When InAs0.50Sb0.50 (alloy, zinc blende, F-43m) is measured, the band gap is 0.11 eV (film, 5 K, magneto-infrared transmission). As1 In2 Sb1 (space group P4mm, tetragonal) (P4mm symmetry prior to optimization) was studied in PBE+rVV10L, where its calculated energy band gap equals 0.00 eV.
Ba1 O6 Sr1 Zr2 (space group Amm2, orthorhombic) was studied in PBEsol, where its calculated energy band gap equals 3.24 eV.
As measured, O3 Sc1 Y1 (amorphous) has a band gap of 6.0 eV (film). Within HSE03, O3 Sc1 Y1 (space group R3c, rhombohedral) is found to have a calculated energy band gap of 6.00 eV.
In the lab, unstrained BN (hexagonal (α-BN), P63/mmc) shows a band gap of 6.0 eV (approximate). Within HSE06, h-BN (space group P63/mmc) (+3% uniaxial strain along [1-100], other dimensions held) is found to have a calculated energy band gap of 4.63 eV.
Within HSEsol, Ge1 Li4 Se6 Si1 (space group Cm, monoclinic) is found to have a calculated energy band gap of 2.41 eV.
Ca1 F4 Mg1 (space group Cmc2_1, orthorhombic) (pressurized to 8 GPa) was studied in RPBE, where its calculated energy band gap equals 7.45 eV.
Ga1 In7 Se7 Te1 (space group P3m1, trigonal) was studied in r²SCAN+rVV10, where its calculated energy band gap equals 0.47 eV.
W3VS7Se (space group P3m1) (+2% biaxial strain in the (0001) plane) was studied in PBE, where its calculated energy band gap equals 0.00 eV.
Within GW (G0W0 from PBE), Ga3 In1 P4 (space group P3m1, trigonal) is found to have a calculated energy band gap of 1.51 eV.
Measurements on unstrained Na3BiO4 (monoclinic, P2/c) find a band gap of 2.61 eV (powder). Within HSE06@PBE, Na3BiO4 (space group Cmmm) (-2.4% biaxial strain in the (001) plane) is found to have a calculated energy band gap of 2.36 eV.
Within LAK, Al2 Ba1 Hf1 O6 (space group P4/mmm, tetragonal) is found to have a calculated energy band gap of 2.52 eV.
In the lab, NaInO2 (R-3m) shows an optical gap of 3.85 eV (from a Tauc plot, at an unstated temperature, by diffuse reflectance, on a powder). Within HSE06@PBE, NaInO2 (space group R-3m) (+1.6% biaxial strain in the (0001) plane) is found to have a calculated energy band gap of 3.14 eV.
Within LDA, As5 Ga2 In3 (space group R3m, rhombohedral) is found to have a calculated energy band gap of 0.00 eV.
A two-dimensional crystal of Bi1 O4 S4 Ta2 Y1 was studied in HSE06, where its calculated energy band gap equals 2.74 eV.
Within GW (G0W0 from PBEsol), Hf1 O6 Pb1 Sr2 (space group Fm-3m, cubic) (pressurized to 5 GPa) is found to have a calculated energy band gap of 4.22 eV.
Within HSE06@PBE, alpha-LiAlO2 (space group R-3m) (+2.4% biaxial strain in the (0001) plane, other dimensions held) is found to have a calculated energy band gap of 7.58 eV.
Li2 Nb1 Se7 Sr1 Ta1 (space group Cmmm, orthorhombic) was studied in PBEsol, where its calculated energy band gap equals 0.00 eV.
Ge1 Si1 Ti1 V1 (space group Pm, monoclinic) was studied in LDA, where its calculated energy band gap equals 0.00 eV.
Within optB88-vdW, P2 Pb1 Si1 (space group P3m1, trigonal) is found to have a calculated energy band gap of 0.17 eV.
Within PBEsol, H6 Hf2 Ti3 Zr1 (space group Pm, monoclinic) (uniaxial strain ∥ [001]: +2.4%) is found to have a calculated energy band gap of 0.00 eV.
As measured, O3 Sr1 Ti1 (cubic perovskite) has a band gap of 3.25 eV (indirect). Within GW (G0W0 from PBE), O3 Sr1 Ti1 (space group P4mm, tetragonal) is found to have a calculated energy band gap of 3.38 eV.
Ca1 F2 Na2 O1 (space group P4/mmm, tetragonal) was studied in revPBE+D3(BJ), where its calculated energy band gap equals 2.45 eV.
In the lab, unstrained Fe (Im-3m) shows a band gap of 0 eV (a metal, no gap). Within PBEsol, bcc Fe (uniaxial strain ∥ [110]: +0.75%) is found to have a calculated energy band gap of 0.00 eV.
Measurements on unstrained N4 Si3 (c (cubic), Fd-3m) find a band gap of 4.8 eV. Within LDA, N4 Si3 (space group Fd-3m, cubic) (in the Ge3N4 lattice) is found to have a calculated energy band gap of 2.66 eV.